First-principles data

TiVO4 (I-4m2), started as Pmn21 | PET-OMat-S (machine-learned potential) | mean atomic volume: 12 A^3/atom
YCo₄B (#191), spin polarisation off | DFT (PBE) | mean atomic volume: 12 A^3/atom; vs measured: YCo4B (P6/mmm): volume = 12.54 Å³/atom (diffraction)
Cd₃HgTe₄ (#160) | DFT (PBE) | mean atomic volume: 36 A^3/atom
Sc₃GaN₄ (#12) | DFT (r2SCAN) | mean atomic volume: 11 A^3/atom
HfZrTiSe₆ (#156) | PBE+D3(BJ) | mean atomic volume: 23 A^3/atom
Ga₃NAs₂ (#156) | DFT (PBE) | mean atomic volume: 20 A^3/atom
LaFe₄C₄ (#137) | DFT (PBE) | mean atomic volume: 10 A^3/atom
CoAgCuPd (#156) | EAM (force field) | mean atomic volume: 16 A^3/atom
YSc₂InN₄ (#139) | revPBE | mean atomic volume: 13 A^3/atom
Ga₃SbAs₂ (#156) | SevenNet-0 (machine-learned potential) | mean atomic volume: 26 A^3/atom
TaTi₃Si₄ (#47), uniaxially strained by -1.5% along [100] | PET-OMat-S (machine-learned potential) | mean atomic volume: 15 A^3/atom
Sc₃Ti₂N₃O₄ (#119), under 8 GPa | PET-OMAD-S (machine-learned potential) | mean atomic volume: 11 A^3/atom
Ta5NbN6 (Cm), at 5 GPa | PET-MAD-S 1.6 (machine-learned potential) | mean atomic volume: 11 A^3/atom
SnZnO₂ (#11) | r²SCAN+rVV10 | mean atomic volume: 15 A^3/atom
Ge₂SSe (#166), under 4 GPa | DFT (r2SCAN) | mean atomic volume: 20 A^3/atom
CsRbPb₂Br₆ (#123) | DFT (PBEsol) | mean atomic volume: 40 A^3/atom